Calculated properties

Ag8Ni (I4/mmm) by DFT-PBEsol → a-axis length 8.502 Å, c-axis lattice parameter 3.969 Å, D_calc 10.67 g/cm3, average nearest-neighbour interatomic distance 2.778 Å
Co3Au3Sn2 (Pm), -1% uniaxial deformation along [010] by DFT-PBEsol → a-axis length 5.385 Å, b 4.214 Å, c-axis lattice parameter 5.493 Å, D_calc 13.39 g/cm3, average nearest-neighbour interatomic distance 2.601 Å, smallest first-neighbour distance of cobalt 2.544 Å
SrBi2O4 (C2/m), at 1 gigapascals by r2SCAN+D3(BJ) → a-axis length 19.03 Å, b 4.324 Å, c-axis lattice parameter 5.892 Å, D_calc 7.813 g/cm3, average nearest-neighbour interatomic distance 2.132 Å, smallest first-neighbour distance of oxygen 2.014 Å [measured: SrBi2O4 (C2/m): a = 19.301, b = 4.356, c = 6.105 Å (X-ray powder diffraction, on the paper's own axes); SrBi2O4 (C2/m) at ambient pressure: density = 7.392 g/cm³ (from XRD lattice parameters)]
Hg3PbS2Se2 (Cmm2) by DFT-r2SCAN → a-axis length 8.570 Å, b 9.747 Å, D_calc 7.440 g/cm3, average nearest-neighbour interatomic distance 2.617 Å
CuGaTeS (Cc), under biaxial strain of -1% in the (001) plane by DFT-HSE06 → a-axis length 7.994 Å, b 7.997 Å, c-axis lattice parameter 6.874 Å, D_calc 5.359 g/cm3, average nearest-neighbour interatomic distance 2.384 Å, smallest first-neighbour distance of copper 2.315 Å
Ta4Pd3Au (Pm), under biaxial strain of +1% in the (100) plane by DFT-r2SCAN → a-axis length 5.282 Å, b 4.647 Å, c-axis lattice parameter 5.526 Å, D_calc 15.19 g/cm3, average nearest-neighbour interatomic distance 2.674 Å, smallest first-neighbour distance of gold 2.700 Å
C51H33Cl3O4S4 (P1), at 2 gigapascals by HSE06+D3 → a-axis length 8.575 Å, b 9.064 Å, c-axis lattice parameter 12.91 Å, D_calc 1.688 g/cm3, average nearest-neighbour interatomic distance 1.198 Å, smallest first-neighbour distance of carbon 1.078 Å [measured: C51H33Cl3O4S4 (P1): a = 8.976, b = 9.301, c = 13.594 Å (single crystal, 150 K, single-crystal X-ray diffraction, on the paper's own axes)]
1T-NbSe2 (P-3m1) by r2SCAN+D3(BJ) → a-axis length 3.482 Å, c-axis lattice parameter 6.241 Å, D_calc 6.356 g/cm3, average nearest-neighbour interatomic distance 2.598 Å, smallest first-neighbour distance of niobium 2.598 Å, d_max from Nb to its first coordination shell 2.598 Å [measured: a = 3.53, c = 6.29 Å (CdI2 type, listed with 1050 C); NbSe2 (P63/mmc): density = 6.28 g/cm³]
Sr2CoB2O6 (C2/m) by DFT-r2SCAN → a-axis length 9.027 Å, b 5.151 Å, c-axis lattice parameter 6.125 Å, D_calc 4.656 g/cm3, average nearest-neighbour interatomic distance 1.665 Å, lattice parameter β (conventional cell) 118.2 °
Mo2C (Pbcn), +1% biaxial strain in the (100) plane by DFT-r2SCAN → a-axis length 4.676 Å, b 6.119 Å, c-axis lattice parameter 5.262 Å, D_calc 8.996 g/cm3, average nearest-neighbour interatomic distance 2.100 Å, smallest first-neighbour distance of carbon 2.100 Å [measured: Mo2C (Pbcn): a = 4.731 Å (powder XRD, on the paper's own axes); unstrained Mo2C (orthorhombic, Pbcn): density = 9.18 g/cm³ (298 K)]
Zr3Ti3C2N4 (Pmm2), -1.2% uniaxial deformation along [010] by DFT-r2SCAN → a-axis length 3.160 Å, b 4.424 Å, c-axis lattice parameter 9.500 Å, D_calc 6.218 g/cm3, average nearest-neighbour interatomic distance 2.175 Å, smallest first-neighbour distance of nitrogen 2.145 Å
LaGaAsBi (C2221), at 0.5 GPa by DFT-r2SCAN → a-axis length 4.296 Å, b 22.87 Å, c-axis lattice parameter 4.319 Å, D_calc 7.711 g/cm3, average nearest-neighbour interatomic distance 2.870 Å, smallest first-neighbour distance of lanthanum 3.214 Å
CaAuAs (P-6m2), +2.4% uniaxial deformation along [1-100] by DFT-r2SCAN → a-axis length 4.425 Å, c-axis lattice parameter 4.143 Å, D_calc 7.519 g/cm3, average nearest-neighbour interatomic distance 2.761 Å, smallest first-neighbour distance of gold 2.526 Å, d_max from Au to its first coordination shell 2.535 Å
AsS2 (C2/m) by HSE06+D3 → a-axis length 12.30 Å, b 3.673 Å, c-axis lattice parameter 6.825 Å, D_calc 3.282 g/cm3, average nearest-neighbour interatomic distance 2.162 Å, lattice parameter β (conventional cell) 114.2 °
ZrNiGe (P4/nmm), at 10 gigapascals by DFT-r2SCAN → a-axis length 3.760 Å, c-axis lattice parameter 6.327 Å, D_calc 8.264 g/cm3, average nearest-neighbour interatomic distance 2.511 Å, smallest first-neighbour distance of germanium 2.407 Å, d_max from Ge to its first coordination shell 2.756 Å
LaYIr2Zn (Pmmn) by DFT-r2SCAN → a-axis length 5.902 Å, b 8.470 Å, c-axis lattice parameter 8.401 Å, D_calc 10.72 g/cm3, average nearest-neighbour interatomic distance 2.735 Å, smallest first-neighbour distance of iridium 2.553 Å
B-Ta2O5 (C2/c), +1.5% biaxial strain in the (001) plane by DFT-HSE06 → a-axis length 13.01 Å, b 4.947 Å, c-axis lattice parameter 5.478 Å, D_calc 8.564 g/cm3, average nearest-neighbour interatomic distance 1.898 Å, smallest first-neighbour distance of oxygen 1.839 Å [measured: Ta2O5 (C2/c): a = 12.785, b = 4.854, c = 5.528 Å (X-ray powder diffraction, on the paper's own axes); unstrained Ta2O5 (phase not stated): density = 8.2 g/cm³ (printed as specific gravity)]
Ba2Pd6GaAs (R-3m), -0.5% uniaxial deformation along [0001] by DFT-r2SCAN → a-axis length 6.678 Å, c-axis lattice parameter 17.00 Å, D_calc 8.027 g/cm3, average nearest-neighbour interatomic distance 2.620 Å, smallest first-neighbour distance of gallium 2.502 Å, d_max from Ga to its first coordination shell 2.502 Å
Hg2Be3Se3Te2 (Cm), -2% uniaxial deformation along [010] by DFT-HSE06 → a-axis length 13.42 Å, b 3.916 Å, c-axis lattice parameter 10.01 Å, D_calc 6.574 g/cm3, average nearest-neighbour interatomic distance 2.365 Å, smallest first-neighbour distance of beryllium 2.212 Å
Hf3SSe3Te2 (Cm), under biaxial strain of -1.6% in the (100) plane by r2SCAN+D3(BJ) → a-axis length 14.41 Å, b 3.744 Å, c-axis lattice parameter 9.164 Å, D_calc 7.441 g/cm3, average nearest-neighbour interatomic distance 2.656 Å, smallest first-neighbour distance of sulfur 2.522 Å
BaPdGa6 (P4/mmm), under biaxial strain of +2% in the (001) plane by DFT-r2SCAN → a-axis length 4.565 Å, c-axis lattice parameter 7.963 Å, D_calc 6.627 g/cm3, average nearest-neighbour interatomic distance 2.715 Å, smallest first-neighbour distance of gallium 2.570 Å, d_max from Ga to its first coordination shell 2.671 Å
Sc3Sn (Pm-3m) by DFT-r2SCAN → a-axis length 4.514 Å, D_calc 4.579 g/cm3, average nearest-neighbour interatomic distance 3.192 Å
Pd10Au2SeS (I4/mmm) by DFT-r2SCAN → a-axis length 5.641 Å, c-axis lattice parameter 14.05 Å, D_calc 11.65 g/cm3, average nearest-neighbour interatomic distance 2.564 Å, smallest first-neighbour distance of selenium 2.508 Å, d_max from Se to its first coordination shell 2.508 Å
MgNbPt2 (P4/mmm) by DFT-r2SCAN → a-axis length 2.879 Å, c-axis lattice parameter 7.623 Å, D_calc 13.34 g/cm3, average nearest-neighbour interatomic distance 2.774 Å
SnGe3Se4 (R-3m) by DFT-PBEsol → a-axis length 3.994 Å, c-axis lattice parameter 39.35 Å, D_calc 5.979 g/cm3, average nearest-neighbour interatomic distance 2.812 Å
Ag7Zn3 (C2/m), under biaxial strain of -1% in the (001) plane by DFT-r2SCAN → a-axis length 9.455 Å, b 2.854 Å, c-axis lattice parameter 12.23 Å, D_calc 9.741 g/cm3, average nearest-neighbour interatomic distance 2.760 Å, smallest first-neighbour distance of silver 2.711 Å
rock-salt indium monoselenide, at 1.5 gigapascals by DFT-r2SCAN → a-axis length 5.817 Å, D_calc 6.538 g/cm3, average nearest-neighbour interatomic distance 2.909 Å, mean Se-site bond distance (CN = 6) 2.909 Å [measured: InSe (phase not stated) at ambient pressure: density = 5.55 g/cm³]
NpBr3 (P63/m), +2.4% biaxial strain in the (0001) plane by DFT-PBEsol → a-axis length 7.974 Å, c-axis lattice parameter 4.239 Å, D_calc 6.782 g/cm3, average nearest-neighbour interatomic distance 2.985 Å, smallest first-neighbour distance of bromine 2.985 Å, d_max from Br to its first coordination shell 3.640 Å [measured: unstrained NpBr3 (P63/m): a = 7.917, c = 4.382 Å (diffraction); unstrained NpBr3 (α, hexagonal, P63/m): density = 6.62 g/cm³]
O (oxygen) (C2/m), at 1.5 gigapascals by r2SCAN+D3(BJ) → a-axis length 8.039 Å, b 5.790 Å, c-axis lattice parameter 3.999 Å, D_calc 2.515 g/cm3, average nearest-neighbour interatomic distance 1.221 Å, smallest first-neighbour distance of oxygen 1.220 Å [measured: O2 (solid) at ambient pressure: density = 1.542 g/cm³ (4.2 K)]
NiPt (Pmma) by DFT-r2SCAN → a-axis length 4.312 Å, b 2.736 Å, c-axis lattice parameter 4.467 Å, D_calc 15.99 g/cm3, average nearest-neighbour interatomic distance 2.595 Å, smallest first-neighbour distance of platinum 2.595 Å
C6H3I3 (P212121) by HSE06+D3 → a-axis length 4.519 Å, b 14.43 Å, c-axis lattice parameter 14.67 Å, D_calc 3.165 g/cm3, average nearest-neighbour interatomic distance 1.409 Å, smallest first-neighbour distance of carbon 1.081 Å [measured: a = 4.329, b = 14.224, c = 14.515 Å (161 K, diffraction, on the paper's own axes)]
Mo3VSe4Te4 (Pm), -1.5% uniaxial deformation along [010] by r2SCAN+rVV10 → a-axis length 5.960 Å, b 3.381 Å, c-axis lattice parameter 13.78 Å, D_calc 6.976 g/cm3, average nearest-neighbour interatomic distance 2.572 Å, smallest first-neighbour distance of tellurium 2.686 Å